Simulation summary

powellite (CaMoO₄) (-1% biaxial strain in the (001) plane) was studied in DFT (r2SCAN) (remark: without LO-TO splitting), where its highest phonon wavenumber at q = 0 (without LO–TO splitting) equals 899 cm⁻¹. Measurements on unstrained CaMoO4 (I41/a) find a highest zone-centre phonon of 877 cm⁻¹ (Raman spectroscopy).
Within DFT (r2SCAN), Ge6 O8 Si1 (No. 216) is found to have a reciprocal of the direction-averaged inverse hole effective mass of 3.426 mₑ.
Co1 Mn1 Ni1 Pt1 (No. 47) (+1.5% biaxial strain in the (001) plane) was studied in hybrid DFT (HSE06), where its mean atomic volume equals 13.8 Å^3/atom.
Within PET-OMat-S (machine-learned potential), As2 Au2 Mg1 Zn1 (No. 115) (remark: doubtful: it relaxed to a cell whose proportions differ from the given one's by over 8%) is found to have a mean atomic volume of 20.6 Å^3/atom.
Within r²SCAN+rVV10, ordered Hg₀.₈Zn₀.₂S (No. 119) is found to have a mean atomic volume of 24.2 Å^3/atom.
Within DFT (r2SCAN), Cd1 Co2 N1 Ni1 (No. 123) (on the lattice of Co2NiZnN) is found to have a DOS near E_F (about ±0.2 eV) of 0.478 states/eV per atom, a spin polarization near E_F of -60.52 % and a largest atomic spin magnetic moment of 1.324 μB.
Ni5BiTe2 (I4/mmm) was studied in DFT (r2SCAN), where its calculated energy band gap equals 0.00 eV.
Within MEAM (force field), Ni1 V4 (No. 12) (+1.5% biaxial strain in the (001) plane) is found to have a strain-induced change in total energy of 5.470 meV atom⁻¹ and a ⟨σ_∥⟩ (tension positive) of 4.445 GPa.
Within hybrid DFT (HSE06), Ba2 O1 Po1 (No. 129) is found to have a mean atomic volume of 33.2 Å^3/atom.
Within DFT (r2SCAN), K2 O4 Pb1 Zn1 (No. 10) is found to have a lowest optical-branch frequency at the BZ center (negative for an imaginary mode) of 85.19 cm⁻¹.
Within PET-OMAD-S (machine-learned potential), SrAuCuGe2 (I-4m2) is found to have a lowest optical-branch frequency at the BZ center (negative for an imaginary mode) of 20.36 cm⁻¹.
Within MACE-MPA-0 (machine-learned potential), GaAl2B2As5 (R3m) is found to have an E_form of -0.03 eV atom⁻¹.
Within DFT-LDA, Al1 Au1 Hf1 (No. 187) is found to have a DOS near E_F (about ±0.2 eV) of 0.529 states/eV per atom and a mean Fermi velocity ⟨v_F⟩ of 4.703 10⁵ m/s.
Within HISS, Ga1 Re3 (No. 225) (remark: doubtful) is found to have a mean Fermi velocity ⟨v_F⟩ of 3.900 10⁵ m/s.
Mg5 Si1 (No. 189) was studied in revTPSS (remark: doubtful), where its DOS near E_F (about ±0.2 eV) equals 0.395 states/eV per atom.
Within DFT (PBEsol), Al1 B4 N5 (No. 82) (at 4 GPa) is found to have a calculated minimum vertical band gap of 4.511 eV.
Ge1 Ni1 Ti1 (No. 187) (on the lattice of TiIrGe) was studied in hybrid DFT (HSE06), where its lowest optical-branch frequency at the BZ center (negative for an imaginary mode) equals 121.6 cm⁻¹.
Ag1 Au1 Ge2 S4 Se2 (No. 8) was studied in HSE06+D3(BJ) (remark: doubtful: the cell and its end members may not have kept one structure), where its mixing energy relative to AgGeSeS₂ and AuGeSeS₂ in the C2/m structure equals -21.35 meV atom⁻¹.
Na2 Rb2 Se1 Te1 (No. 99) was studied in MS-PBEl, where its effective mass of electrons equals 0.27 mₑ.
Al1 In1 Na2 S4 (No. 82) was studied in PET-OMAD-S (machine-learned potential), where its K_0 equals 30 GPa.
Within DFT (r2SCAN), two-layer pseudowollastonite (CaSiO₃) (+1% biaxial strain in the (001) plane) is found to have a maximum first-shell O–neighbour separation r_max of 1.669 angstrom and a (001) out-of-plane strain of -0.843 %.
Within DSH, Mg1 Te1 (No. 216) (+0.8% biaxial strain in the (001) plane) is found to have a calculated energy band gap of 3.68 eV. Measurements on unstrained Mg1 Te1 (F-43m) find a band gap of 3.6 eV.
Al1 Au3 (No. 166) was studied in HSE12s, where its mean atomic volume equals 17.2 Å^3/atom.
Within DFT (PBEsol), Ir1 Sn1 Te1 (No. 14) (-4.5% biaxial strain in the (001) plane, other dimensions held) (remark: without LO-TO splitting) is found to have a highest phonon wavenumber at q = 0 (without LO–TO splitting) of 261 cm⁻¹.
Al2 Pd1 Sr1 Zn1 (No. 107) was studied in optB88-vdW, where its DOS near E_F (about ±0.2 eV) equals 0.532 states/eV per atom.
L12 PtNi3 (Pm-3m) was studied in WC (remark: without LO-TO splitting), where its highest phonon wavenumber at q = 0 (without LO–TO splitting) equals 300 cm⁻¹.
Within hybrid DFT (HSE06), MoSi3C4 (P3m1) (remark: doubtful: it includes the strain energy of another functional's geometry) is found to have an E_form of 0.02 eV atom⁻¹.
Within SOGGA11, ordered ZrTe₀.₇₅Se₀.₂₅ (No. 107) (remark: doubtful: it relaxed to a cell whose proportions differ from the given one's by over 8%) is found to have a DOS near E_F (about ±0.4 eV) of 0.599 states/eV per atom.
Within PBEsol+DMFT, Ni2Li (P-3m1) is found to have a max. long-lived d moment (PM state) of 0.288 μB, a maximum short-time (τ = 0) d-shell moment of 1.007 μB and a ratio of the quasiparticle effective mass to the band mass of 2.315.
Hg1 Pb2 S5 Sn2 (No. 8) (+0.75% biaxial strain in the (010) plane) was studied in DFT (r2SCAN), where its strain-induced change in total energy equals 0.805 meV atom⁻¹ and its ⟨σ_∥⟩ (tension positive) equals 0.661 GPa.
Within optB88-vdW, Rh1 Ta3 (No. 223) is found to have a DOS near E_F (about ±0.2 eV) of 0.531 states/eV per atom.
Ir1 Ti4 Zn3 (No. 123) was studied in DFT (r2SCAN), where its mean atomic volume equals 15.1 Å^3/atom.